Simulation summary

Formula & Space group & Case & Method & Result & experiment \\
\hline
V$_2$SnHf$_2$Te$_{10}$ & P$\bar{3}$m1 & - & HSEsol & largest local magnetic moment (spin contribution) 1.957 μ_B & - \\
Li$_2$GeO$_3$ & Cmc2$_1$ & lattice parameters set to Li$_2$SiO$_3$ values & DFT-PBEsol & theoretical E$_{gap}$ 3.87 eV & unstrained Li2GeO3 (Cmc21): optical gap = 6.0 eV \\